| crystal | symmetry | system | experimental value | theory | remark | result |
|---|---|---|---|---|---|---|
| WTa | Cmmm, No. 65 | - | - | DFT (PBE) | - | volume 17 Å³ per atom |
| 2H-tungsten ditelluride | - | 2D form, 2 ML | - | DFT-LDA | - | mean electron effective mass 0.44 electron masses |
| Mg2Zn3Te5 | R3m | - | - | DFT (PBEsol) | - | lattice constant a 4.373 Å; lattice constant c 54.31 Å; density 4.889 g/cm³; mean distance to the nearest neighbour 2.666 Å; shortest distance between two atoms 2.625 Å |
| CaMg2 | P63/mmc | - | formation enthalpy = -40.2 kJ/mol (Laves phase, 298 K, Sn solution calorimetry) | PET-MAD-S 1.6 (machine-learned potential) | - | formation energy -0.1 eV per atom |
| Mg4GeSiO8 | P3m1, No. 156 | Sb at the Mg position (SbMg) (site 2 of 2), 1-in-8 replacement | - | WC | doubtful: it includes the strain energy of another functional's geometry | substitution energy 5.7 eV |
| ScAlO3 | C2/m | (001) surface, 11.5 Å film | - | DFT (PBEsol) | - | electron affinity 3.2 eV |
| WTa2CN2 | Amm2, No. 38 | (010) face, 13.2 Å thick layer | - | r2SCAN meta-GGA | - | work function 4.3 eV |
| HfO2 | P42/nmc | (100) surface, 5.4 Å film | HfO2 (phase not stated): electron affinity = 2.5 eV | DFT-LDA | - | electron affinity 2.5 eV |
| ordered InP0.5As0.5 | P3m1, No. 156 | (11-20) face, 4.2 Å thick layer | - | PBE0@PBE | - | ionization potential 6.2 eV |
| barium disulfide | Cmmm, No. 65 | - | BaS2 (C2/c): band gap = 2.72 eV (nanostructure, diffuse reflectance) | GLLB-SC | - | calculated band gap 2.9 eV |
| FeTaSe4 | Cm | sheet, 2 layers | - | PBE+D3(BJ) | doubtful | mean distance to the nearest neighbour 2.443 Å; height between the outermost atoms 9.648 Å; mean spacing of the layers 6.270 Å |
| corundum-type indium(III) oxide | - | (0001) face, 7.3 Å thick layer | In2O3 (Ia-3): electron affinity = 4.5 eV | DFT-LDA | - | electron affinity 5.6 eV |
| molybdenum mononitride | P6_3/mmc, No. 194 | neutral N-site vacancy (VN), Mo-rich limit, 32-atom supercell | - | DFT (PBEsol) | - | formation energy 0.4 eV |
| Ga2SbBi | R3m, No. 160 | (11-20) face, 11.2 Å thick layer | - | DFT (PBE) | - | ionization potential 4.2 eV |
| ordered Hf0.25Zr0.75O2 | P-4m2, No. 115 | Nb at the Zr position (NbZr) (site 1 of 2), 1-in-12 replacement | - | r2SCAN+D3(BJ) | - | calculated widest gap near the Fermi level 3.377 eV; calculated gap between filled and empty levels 0.397 eV |
| WMo3S8 | P-6m2 | Br substituting for S (site 4 of 4), 1 in 24 | - | DFT (PBE) | doubtful | net spin moment of the cell 0.000 μB; largest spin moment on one atom 0.000 μB |